Computed values

According to vdW-DF, the (10-10) hexagonal Y3Ag3Si2Ge surface (P-62m) (film 6.0 angstroms in thickness) has a density of states within about 0.2 eV of the Fermi energy of 0.334 states/eV per atom.

According to PBEsol, the (11-20) rhombohedral MgPbSe2 surface (R3m) (film 12.0 angstroms in thickness) has an IP of 4.7 eV.

At the PBEsol level, the neutral Cr self-interstitial (Cr(i)) in rhombohedral TiCrC (R3m) (36 atoms/cell) shows a density of states within about 0.4 eV of the Fermi energy of 0.802 states/eV per atom.

At the r²SCAN level, a Zn-for-Ga substitution (ZnGa) in orthorhombic HfCuGaAl (Pmmm) (site fraction 1/8) shows a substitution energy of 0.5 eV.

According to PET-OMat-S (machine-learned potential), Ca2Pd (P-62m) has a lowest Γ-point phonon frequency excluding acoustic modes (imaginary reported as negative) of 48.90 cm-1.

According to MVS, Sn substituting for Cd in CdSiP2 (I-42d) (1 in 8) has a computed maximum gap around the Fermi energy of 0.902 eV and a computed energy gap between occupied and unoccupied states of 0.000 eV. When undoped CdSiP2 (chalcopyrite, I-42d) is measured, the band gap is 2.34 eV (single crystal, 300 K, optical absorption edge).

At the PBEsol level, the (010) monoclinic ordered InP0.8Sb0.2 surface (Cm) (film 4.2 angstroms in thickness) shows a computed lowest direct band-gap energy E_dir of 1.707 eV.

According to LDA, a Bi-for-Sb substitution (BiSb) (site 3 of 3) in tetragonal Sr2Pd3CuSb4 (P-4m2) (site fraction 1/16) has a density of states within about 0.4 eV of the Fermi energy of 0.399 states/eV per atom.

According to rev-vdW-DF2, the (010) orthorhombic Bi2S2Se surface (Immm) (film 13.8 angstroms in thickness) has an electron affinity (EA) of 4.5 eV.

At the MACE-MPA-0 (machine-learned potential) level, NbNi2 (Cmcm) shows a formation enthalpy of -0.3 eV atom⁻¹.

At the MS-PBEl level, CsRbBi2H2 (P1) (remark: doubtful: it includes the strain energy of another functional's geometry) shows an energy of mixing ΔE_mix (reference states: CsBiH and RbBiH, both in space group C2/m) of 1.357 meV/atom.

At the HSE06 level, the (11-20) rhombohedral CoPt2Cu surface (R3m) (film 6.7 angstroms in thickness) shows a magnetization M of 0.7 μB per atom.

At the HSE06 level, the (110) tetragonal Ti3ZnAl2 surface (P4/mmm) (film 7.9 angstroms in thickness) shows a computed bandgap energy of 0.0 eV.

According to r²SCAN, monoclinic Cd2ZnS3 (Cm) has a median energy of optical transitions of 6.359 eV.

According to PBEsol, monoclinic ordered CsRhSe0.5S1.5 (Cm) has a formation enthalpy of -0.8 eV atom⁻¹.

At the HSE06 level, a neutral Pd-on-Ca antisite in Ca2PdNi3As4 (P-4m2) (30-atom cell) shows a density of states within about 0.4 eV of the Fermi energy of 0.426 states/eV per atom.

According to rVV10, a two-dimensional structure of orthorhombic ZnTeMoO6 (P21212) (1 ML) has a cleavage energy E_cl of 0.6 J m⁻².

At the r²SCAN level, a neutral Se vacancy (VSe) (next to 1 Mn and 2 Sn) in a sheet of MnSnSe4 (36 atoms/cell) shows a density of states within about 0.4 eV of the Fermi energy of 0.244 states/eV per atom, a spin polarization near the Fermi level of 45.07 % and a max. atomic spin moment m_s of 3.868 Bohr magnetons.

At the LAK level, hexagonal Ta2Ti (P63/mmc) (remark: doubtful: it includes the strain energy of another functional's geometry) shows a formation enthalpy of 0.2 eV atom⁻¹.

According to HSE06, the (100) Rh2O3(II)-type Fe2O3 surface (Pbcn) (film 6.9 angstroms in thickness) has an IP of 5.2 eV. As measured, Fe2O3 (hematite (alpha, corundum type), R-3c) has an ionisation energy of 6.6 eV (film, photoelectron spectroscopy).

According to r²SCAN, monoclinic ordered Zr0.6Ti0.4O (C2/m) has a formation enthalpy of -2.7 eV atom⁻¹.

At the PBEsol+DMFT level, Ti3MoC3N (R3m) shows a largest lasting magnetic moment of any d shell in the paramagnetic regime of 0.084 Bohr magnetons and a maximum equal-time d-shell moment of 1.726 Bohr magnetons.

According to rev-vdW-DF2, the (11-20) hexagonal BaPdAs surface (P-6m2) (film 10.8 angstroms in thickness) has a work function of 3.5 eV.

At the r²SCAN level, the (110) monoclinic NbW2Mo8 surface (C2/m) (film 8.3 angstroms in thickness) shows a density of states within about 0.2 eV of the Fermi energy of 0.851 states/eV per atom.